Computed values

zinc-blende CdS (space group F-43m); GGA-PBEsol; B0: 61 GPa [observed: CdS (P63mc): bulk modulus = 62 GPa]
Pt (space group Fm-3m), at 5 GPa; GGA-PBEsol; B0: 317 GPa [observed: Pt (Fm-3m) at ambient pressure: bulk modulus = 279 GPa]
TaNbC2 (space group P-3m1); LDA; B0: 316 GPa
AgNa3Br4 (space group Pm-3m); GGA-PBEsol; B0: 29 GPa
YScP2O8 (space group I-4m2); PET-OMAD-S (machine-learned potential); B0: 147 GPa
CuAu-ordered GaInP2 (space group P-4m2), +1.5% biaxial strain in the (001) plane; GGA-PBEsol; B0: 70 GPa
VHfN2 (space group R3m); GGA-PBEsol; B0: 199 GPa
YLa3S4 (space group Pm-3m); PET-OMAD-S (machine-learned potential); B0: 75 GPa
NaLi3F4 (space group Pm-3m); GGA-PBEsol; B0: 66 GPa
SnZnP2 (space group I-42d), on the lattice of ZnSnAs2; GGA-PBE; B0: 35 GPa [observed: unstrained SnZnP2 (chalcopyrite, I-42d): bulk modulus = 69.4 GPa (298 K)]
PbY3S4 (space group Pm-3m); GGA-PBEsol; B0: 88 GPa
MgAg2Cd (space group Fm-3m); GGA-PBEsol; B0: 87 GPa